Calculated properties

Au2AgSn4 in #166, P = 4.5 GPa | DFT-r2SCAN | cell parameter a: 4.471 angstrom | unit cell dimension c: 27.68 angstrom | mass density: 10.15 g/cc | average distance from each atom to its closest neighbor: 2.778 angstrom | shortest Ag–neighbor distance in the first coordination shell: 2.743 angstrom | longest Ag–neighbour distance in the first coordination sphere: 2.895 angstrom
In4GaAs3Bi2 in #44 | DFT-r2SCAN | formation energy from the elements: 0.0 eV/atom
Rb2ZnCl2Br2 in #139 | optPBE-vdW | orientationally averaged effective hole mass (harmonic average): 1.980 m_0 | arithmetic mean of the Voigt and Reuss shear moduli: 7.30 GPa | isotropic Young's modulus in the Voigt–Reuss–Hill (VRH) scheme: 19.62 GPa | elastic constant C11: 34.06 GPa | elastic constant C12: 12.76 GPa
RbIrAsO6 in #149 | DFT-PBEsol (remark: doubtful) | formation energy from the elements: -1.2 eV/atom
Zr2WTi2C5 in #160 | AM05 | average DOS within approximately ±0.2 eV of the Fermi level: 0.264 states/eV per atom
Cs3Cl2Br in #187, under uniaxial strain of +1.6% in the [0001] direction, other dimensions fixed | rSCAN | electron band mass: 0.41 m_0
Bi2S3 in P21/m, on the lattice of Bi2Se3 | DFT-PBEsol | strong-absorption edge at α = 10 × 10⁴ cm⁻¹: 1.899 eV | 589 nm reflectivity: 44.31 % | index of refraction at 589 nm: 4.845 | extinction coefficient at 589 nm: 0.797 | index of refraction at 193 nm: 0.871 | extinction coefficient at 193 nm: 1.455
Pb3CdSe4 in Amm2 | TASK | strong-absorption edge at α = 10 × 10⁴ cm⁻¹: 2.368 eV | 589 nm reflectivity: 35.33 % | index of refraction at 589 nm: 3.928 | index of refraction at 193 nm: 1.139 | extinction coefficient at 193 nm: 1.938
carbon dioxide in #136, P = 2 GPa | rVV10 (remark: without LO-TO splitting) | highest optical phonon frequency at Γ: 2279 cm^-1 [expt.: CO2 (alpha-CO2 (cubic), Pa-3): highest zone-centre phonon 2344 cm⁻¹ (film, 65 K, infrared transmission spectroscopy)]
Rb3OsS4 in #139 | TASK | calculated VBM–CBM gap: 0.0 eV
ferroelectric orthorhombic hafnium oxide, under uniaxial strain of -2.25% in the [001] direction, other dimensions fixed | HLE16 | calculated VBM–CBM gap: 4.5 eV [expt.: unstrained HfO2 (phase not stated): band gap 5.55 eV]
K2PbF2I4 in I4/mmm | r2SCANh | calculated VBM–CBM gap: 1.2 eV
Sr2Co2O5 in #123 | DFT-PBEsol | calculated VBM–CBM gap: 0.0 eV
SbSe2 in #166 | rVV10 (remark: doubtful: it relaxed to a cell whose proportions differ from the given one's by over 8%) | formation energy from the elements: -0.1 eV/atom
NbPd3Pt5 in #44 | DFT-r2SCAN | calculated VBM–CBM gap: 0.0 eV
CrRh2Pb in #139, keeping the CrRh2Sn lattice | DFT-PBEsol | average distance from each atom to its closest neighbor: 2.710 angstrom | mean distance between the lead site and the 12 closest atoms: 2.757 angstrom